First-principles data

Formula & Space group & Case & measured & Theory & Cell volume per atom [Å³/atom] \\
\hline
bcc columbium & - & - & volume = 17.98 Å³/atom (diffraction) & PBEsol & 17 \\
InAuSSe & R3m, no. 160 & pressurized to 4 GPa & - & PET-MAD-S 1.6 (machine-learned potential) & 20 \\
Be$_{4}$CdSTe$_{4}$ & Imm2, no. 44 & - & - & PBEsol & 22 \\
MoHf$_{3}$N$_{4}$ & Cmmm, no. 65 & - & - & PBE & 11 \\
KAgPdBr4 & Pmmm & - & - & PET-OMAD-S (machine-learned potential) & 29 \\
Tc$_{2}$Mn$_{2}$O$_{7}$ & I4$_{1}$/amd, no. 141 & - & - & PBE+U & 12 \\
V$_{2}$TaSi$_{3}$C$_{6}$ & P3m1, no. 156 & - & - & PBEsol & 11 \\
La2MnTiO6 & Fm-3m & - & - & LDA & 11 \\
Zn$_{5}$MgS$_{3}$Se$_{3}$ & P3m1, no. 156 & - & - & PBEsol & 21 \\
AlCoRuTa & P4mm, no. 99 & pressurized to 6 GPa & - & MACE-MPA-0 (machine-learned potential) & 14 \\
WSeTe & P-6m2 & - & - & rev-vdW-DF2 & 23 \\
Ge3Sn & P-3m1 & - & - & SevenNet-l3i5 (machine-learned potential) & 27 \\
Cu$_{5}$Ca & P6/mmm, no. 191 & (0001) biaxial strain, ε = +0.5% & - & r²SCAN & 15 \\
Ir$_{3}$Ge$_{7}$ & Im$\bar{3}$m, no. 229 & +1% [001] uniaxial strain & - & PET-MAD-S 1.6 (machine-learned potential) & 17 \\
cubic VSrO$_{3}$ & Pm$\bar{3}$m, no. 221 & (110) biaxial strain, ε = +2.4% & unstrained VSrO3 (Pm-3m): volume = 11.33 Å³/atom (diffraction) & PBEsol & 11 \\
Zn$_{2}$MnMg$_{3}$O$_{6}$ & P3m1, no. 156 & P3m1 atomic arrangement with 0% mixed pairs & - & PBEsol & 12 \\
ordered Hf$_{0.75}$Zr$_{0.25}$O$_{2}$ & Amm2, no. 38 & -2% [001] uniaxial strain & - & r²SCAN & 11 \\
ordered Si$_{1.5}$Ge$_{1.5}$N$_{4}$ & R3, no. 146 & +1.5% [0001] uniaxial strain & - & MACE-MPA-0 (machine-learned potential) & 11 \\
NiCuIn & P3m1 & - & - & r²SCAN & 15 \\
ordered In$_{0.5}$Ga$_{0.5}$N & P$\bar{4}$m2, no. 115 & - & - & PBEsol & 13 \\
monteponite (cadmium monoxide) & - & - & volume = 12.94 Å³/atom (diffraction) & optB88-vdW & 13 \\
Fe$_{2}$LaP$_{2}$ & I4/mmm, no. 139 & - & - & PBEsol & 15 \\
hexagonal zinc monoselenide & - & - & volume = 22.39 Å³/atom (diffraction) & PBE+D3(BJ) & 23 \\
IrTiSi$_{2}$ & Pmc2$_{1}$, no. 26 & - & - & PBEsol & 14 \\
zinc-blende GaAs & F-43m & - & volume = 22.59 Å³/atom (diffraction) & MACE-MPA-0 (machine-learned potential) & 24 \\
Cd$_{2}$Zn$_{2}$SeTe$_{3}$ & C2, no. 5 & - & - & r²SCAN & 30 \\
Sc & Fm-3m & - & volume = 23.41 Å³/atom (diffraction) & WC & 24 \\
SnZnO$_{2}$ & P4mm, no. 99 & - & - & LDA & 16 \\
Pb$_{2}$Co$_{3}$Fe$_{3}$C$_{2}$ & Pmmm, no. 47 & - & - & PET-OMat-S (machine-learned potential) & 12 \\
BiZnBaF & P4/nmm, no. 129 & - & - & PBE & 26 \\
TiCdPAs & R3m, no. 160 & (0001) biaxial strain, ε = +2% & - & PET-MAD-S 1.6 (machine-learned potential) & 25 \\
CsCl-type lithium auride & - & - & - & PET-OMat-S (machine-learned potential) & 15 \\